DFT results

We ran DFT-r2SCAN on AuTi2S4 in Fd-3m (remark: metallic, and in good metals electrons carry most of the heat) and found that its B/G is 3.57, its longitudinal acoustic velocity is 5.09 km s⁻¹, its shear wave velocity is 2.30 km s⁻¹, its vm is 2.59 km s⁻¹, its Debye temperature TD is 288 K and its κL,min is 0.75 W/(m·K). We ran r²SCAN+rVV10 on CuMnIn4Se8 in R3m (remark: metallic, and in good metals electrons carry most of the heat) and found that its B/G is 3.50, its longitudinal acoustic velocity is 3.93 km s⁻¹, its shear wave velocity is 1.79 km s⁻¹, its vm is 2.02 km s⁻¹, its Debye temperature TD is 207 K and its κL,min is 0.50 W/(m·K). When ZnCoON in P4/nmm is calculated with DFT-r2SCAN, the B/G is 3.52, the longitudinal acoustic velocity is 6.31 km s⁻¹, the shear wave velocity is 2.86 km s⁻¹, the vm is 3.23 km s⁻¹, the Debye temperature TD is 422 K and the κL,min is 1.3 W/(m·K). We ran DFT-r2SCAN on Rb3Al2H9 in P63/mmc and found that its B/G is 1.62, its longitudinal acoustic velocity is 3.61 km s⁻¹, its shear wave velocity is 2.10 km s⁻¹, its vm is 2.33 km s⁻¹, its Debye temperature TD is 276 K and its κL,min is 0.69 W/(m·K). We ran DFT-r2SCAN on Ti6SiC4 in Cmcm (remark: metallic, and in good metals electrons carry most of the heat) and found that its B/G is 1.38, its longitudinal acoustic velocity is 9.30 km s⁻¹, its shear wave velocity is 5.65 km s⁻¹, its vm is 6.24 km s⁻¹, its Debye temperature TD is 817 K and its κL,min is 2.2 W/(m·K). We ran DFT-r2SCAN on Ca9Fe2N8 in C2/m and found that its B/G is 1.60, its longitudinal acoustic velocity is 5.94 km s⁻¹, its shear wave velocity is 3.47 km s⁻¹, its vm is 3.84 km s⁻¹, its Debye temperature TD is 444 K and its κL,min is 1.1 W/(m·K). We ran r²SCAN+rVV10 on C22H28Cl6O9 in R3m and found that its B/G is 2.81, its longitudinal acoustic velocity is 3.63 km s⁻¹, its shear wave velocity is 1.78 km s⁻¹, its vm is 2.00 km s⁻¹, its Debye temperature TD is 275 K and its κL,min is 0.85 W/(m·K). When Sr3Ir2H12 in P-3m1 is calculated with DFT-r2SCAN, the B/G is 2.33, the longitudinal acoustic velocity is 3.54 km s⁻¹, the shear wave velocity is 1.85 km s⁻¹, the vm is 2.07 km s⁻¹, the Debye temperature TD is 272 K and the κL,min is 0.78 W/(m·K). When Sr3Ag2O5 in Immm is calculated with DFT-r2SCAN, the B/G is 1.97, the longitudinal acoustic velocity is 5.27 km s⁻¹, the shear wave velocity is 2.90 km s⁻¹, the vm is 3.23 km s⁻¹, the Debye temperature TD is 387 K and the κL,min is 1.0 W/(m·K). When YFe6Ge6 in P6/mmm is calculated with DFT-r2SCAN (remark: metallic, and in good metals electrons carry most of the heat), the B/G is 1.55, the longitudinal acoustic velocity is 5.56 km s⁻¹, the shear wave velocity is 3.27 km s⁻¹, the vm is 3.63 km s⁻¹, the Debye temperature TD is 445 K and the κL,min is 1.1 W/(m·K). Experimentally, YFe6Ge6 (Cmcm) has a Debye temperature of 486 K (calorimetric, T³ term of the heat capacity). When La2Mn2Si2N in C2/m is calculated with DFT-r2SCAN (remark: metallic, and in good metals electrons carry most of the heat), the B/G is 1.42, the longitudinal acoustic velocity is 5.37 km s⁻¹, the shear wave velocity is 3.24 km s⁻¹, the vm is 3.58 km s⁻¹, the Debye temperature TD is 401 K and the κL,min is 0.93 W/(m·K). We ran DFT-r2SCAN on Ni4B3 in Pnma (remark: metallic, and in good metals electrons carry most of the heat) and found that its B/G is 2.35, its longitudinal acoustic velocity is 7.50 km s⁻¹, its shear wave velocity is 3.91 km s⁻¹, its vm is 4.38 km s⁻¹, its Debye temperature TD is 646 K and its κL,min is 2.1 W/(m·K). We ran DFT-r2SCAN on AgMg(SeO3)2 in C2/m and found that its B/G is 2.28, its longitudinal acoustic velocity is 4.34 km s⁻¹, its shear wave velocity is 2.28 km s⁻¹, its vm is 2.55 km s⁻¹, its Debye temperature TD is 311 K and its κL,min is 0.83 W/(m·K). We ran DFT-r2SCAN on Ba4La2Cu6O13 in Fmmm and found that its B/G is 2.19, its longitudinal acoustic velocity is 5.21 km s⁻¹, its shear wave velocity is 2.78 km s⁻¹, its vm is 3.10 km s⁻¹, its Debye temperature TD is 378 K and its κL,min is 1.0 W/(m·K). We ran DFT-r2SCAN on Zr3CoNiPdAl3 in P-6 (remark: metallic, and in good metals electrons carry most of the heat) and found that its B/G is 2.22, its longitudinal acoustic velocity is 5.97 km s⁻¹, its shear wave velocity is 3.17 km s⁻¹, its vm is 3.54 km s⁻¹, its Debye temperature TD is 415 K and its κL,min is 1.1 W/(m·K). We ran DFT-r2SCAN on Pt2AgZn in R-3m (remark: metallic, and in good metals electrons carry most of the heat) and found that its B/G is 3.26, its longitudinal acoustic velocity is 4.06 km s⁻¹, its shear wave velocity is 1.89 km s⁻¹, its vm is 2.13 km s⁻¹, its Debye temperature TD is 256 K and its κL,min is 0.71 W/(m·K). We ran DFT-r2SCAN on V4CrIr in Cmmm (remark: metallic, and in good metals electrons carry most of the heat) and found that its B/G is 1.67, its longitudinal acoustic velocity is 5.96 km s⁻¹, its shear wave velocity is 3.44 km s⁻¹, its vm is 3.82 km s⁻¹, its Debye temperature TD is 483 K and its κL,min is 1.3 W/(m·K). When AuAsOS in P21 is calculated with DFT-r2SCAN, the B/G is 1.85, the longitudinal acoustic velocity is 2.08 km s⁻¹, the shear wave velocity is 1.17 km s⁻¹, the vm is 1.30 km s⁻¹, the Debye temperature TD is 136 K and the κL,min is 0.30 W/(m·K). When Ta4CrMn3 in P4/mmm is calculated with DFT-r2SCAN (remark: metallic, and in good metals electrons carry most of the heat), the B/G is 2.01, the longitudinal acoustic velocity is 5.41 km s⁻¹, the shear wave velocity is 2.96 km s⁻¹, the vm is 3.30 km s⁻¹, the Debye temperature TD is 405 K and the κL,min is 1.1 W/(m·K). When Sr2V3O9 in Cc is calculated with r²SCAN+U, the B/G is 2.27, the longitudinal acoustic velocity is 5.82 km s⁻¹, the shear wave velocity is 3.07 km s⁻¹, the vm is 3.43 km s⁻¹, the Debye temperature TD is 431 K and the κL,min is 1.2 W/(m·K). When SrCaZnSbAs in Cmc21 is calculated with r²SCAN+rVV10, the B/G is 1.74, the longitudinal acoustic velocity is 4.17 km s⁻¹, the shear wave velocity is 2.38 km s⁻¹, the vm is 2.64 km s⁻¹, the Debye temperature TD is 260 K and the κL,min is 0.54 W/(m·K). When Co2ScSnO6 in R3 is calculated with r²SCAN+U, the B/G is 2.27, the longitudinal acoustic velocity is 7.10 km s⁻¹, the shear wave velocity is 3.74 km s⁻¹, the vm is 4.18 km s⁻¹, the Debye temperature TD is 564 K and the κL,min is 1.7 W/(m·K). We ran DFT-r2SCAN on ZrNi3Si2 in C2/m (remark: metallic, and in good metals electrons carry most of the heat) and found that its B/G is 2.16, its longitudinal acoustic velocity is 6.71 km s⁻¹, its shear wave velocity is 3.59 km s⁻¹, its vm is 4.01 km s⁻¹, its Debye temperature TD is 508 K and its κL,min is 1.4 W/(m·K). When LaFeRhP2 in I-4m2 is calculated with DFT-r2SCAN (remark: metallic, and in good metals electrons carry most of the heat), the B/G is 2.58, the longitudinal acoustic velocity is 4.75 km s⁻¹, the shear wave velocity is 2.40 km s⁻¹, the vm is 2.69 km s⁻¹, the Debye temperature TD is 310 K and the κL,min is 0.79 W/(m·K).